First-principles data

* Ga3CeB3 in R3m: MACE-MPA-0 (machine-learned potential) volume 17 Å³/atom
* Bi2In2Co3 in C2/m: SevenNet-0 (machine-learned potential) volume 19 Å³/atom
* CaCuO2 in P4/mmm, +1.2% biaxial strain in the (001) plane: MACE-MPA-0 (machine-learned potential) volume 12 Å³/atom
* alpha-MgH2 in P4_2/mnm: MS2 volume 10 Å³/atom [experiment: volume 10.27 Å³/atom (diffraction)]
* Heusler MnPd2Sb in Fm-3m: DFT (PBEsol) volume 16 Å³/atom [experiment: volume 16.57 Å³/atom (diffraction)]
* Co6MoTi in P-6m2: SevenNet-l3i5 (machine-learned potential) volume 12 Å³/atom
* L11 CuNi, uniaxial strain ∥ [0001]: +3%: DFT (PBEsol) volume 11 Å³/atom
* ordered CsTa0.5Nb0.5O3 in Fm-3m: revTPSS volume 14 Å³/atom
* ordered In0.5Al0.5P0.5Sb0.5 in R3m: PET-OMat-S (machine-learned potential) volume 23 Å³/atom
* Li6SiWO8 in P-42m: DFT (PBE) volume 19 Å³/atom
* α-GeTe in R3m: DFT (PBEsol) volume 26 Å³/atom [experiment: GeTe (Fm-3m): volume 26.81 Å³/atom (diffraction)]
* wurtzite CdSe in P6_3mc, (0001) plane strained biaxially by -1.2%: DFT (r2SCAN) volume 29 Å³/atom [experiment: unstrained CdSe (P63mc): volume 28.05 Å³/atom (diffraction)]
* ordered In0.5Ga0.25Al0.25N in Aem2: GFN1-xTB (tight binding) volume 15 Å³/atom
* ordered Cd0.75Zn0.25S0.5Se0.5 in R3m, (11-20) plane strained biaxially by +3%: PET-OMat-S (machine-learned potential) volume 27 Å³/atom
* Ag3BO3 in R32, uniaxial strain ∥ [0001]: +1.2%: DFT (LDA) volume 13 Å³/atom [experiment: unstrained Ag3BO3 (R32): volume 13.59 Å³/atom (diffraction)]
* V5HfCN5 in P3m1, (0001) plane strained biaxially by -3.6%: DFT (LDA) volume 9 Å³/atom
* WHfN2 in P-6m2: CHGNet 0.3.0 (machine-learned potential) volume 11 Å³/atom
* WNi in R-3m: DFT (PBEsol) volume 13 Å³/atom
* Al2LuLaO6 in P-3m1, pressurized to 5 GPa: DFT (PBEsol) volume 12 Å³/atom
* CoMo2 in Fm-3m: DFT (PBEsol) volume 15 Å³/atom
* Ti5CN4 in R-3m, (0001) plane strained biaxially by -1%: PET-OMAD-S (machine-learned potential) volume 9 Å³/atom
* ordered In0.5Al0.5Sb in P-4m2: r2SCAN+rVV10 volume 32 Å³/atom
* Ti3GeO8 in Cmmm, -1.2% biaxial strain in the (010) plane: MACE-MPA-0 (machine-learned potential) volume 10 Å³/atom
* ordered Ba0.5Sr0.5Zr0.5Ti0.5O3 in Pmm2, uniaxial strain ∥ [001]: -1.5%: DFT (PBE) volume 14 Å³/atom